First-principles data

With B3LYP, we obtain for Dy3Ga5O12 (Ia-3d) (remark: of the electrons alone, at long wavelengths) an optical refractive index of 1.92 and an optical birefringence of 0.000. With RPBE, we obtain for TlCl (Pm-3m) (remark: of the electrons alone, at long wavelengths) an optical refractive index of 2.10 and an optical birefringence of 0.000. Experimentally, it has a refractive index of 2.247 (at 589 nm). With BLYP, we obtain for antiferroelectric orthorhombic PbHfO₃ (remark: of the electrons alone, at long wavelengths) an optical refractive index of 2.41 and an optical birefringence of 0.0574. With r²SCAN+D3, we obtain for scheelite-type BaWO4 (I41/a) (remark: of the electrons alone, at long wavelengths) an optical refractive index of 1.82 and an optical birefringence of 0.000208. Measurements on it find a refractive index of 1.84. Calculations on zinc-blende AlSb with HSEsol (remark: of the electrons alone, at long wavelengths) yield an optical refractive index of 3.16 and an optical birefringence of 0.000. In experiments on it, the refractive index is 3.5 (at the band-gap energy). With DFT-PBE, we obtain for Ruddlesden-Popper Sr₂TiO₄ (remark: of the electrons alone, at long wavelengths) an optical refractive index of 2.23 and an optical birefringence of 0.0703. With r²SCAN with spin-orbit coupling, by independent particles and with the shift to HSE06's gap, at long wavelengths, we obtain for B1 CsF (on the r2SCAN structure) an optical refractive index of 1.52 and an optical birefringence of 0.000. In experiments on it, the refractive index is 1.472 (cubic, single crystal, at 1000 nm, 298 K). Calculations on zinc-blende ZnS (F-43m) with HSE06+D3 (remark: of the electrons alone, at long wavelengths) yield an optical refractive index of 2.27 and an optical birefringence of 0.000. Experimentally, it has a refractive index of 2.35 (cubic, at 633 nm, bulk, mean index). Experimentally, ZnS (wurtzite, P63mc) has a size of the birefringence of 0.004 (single crystal, at 1400 nm).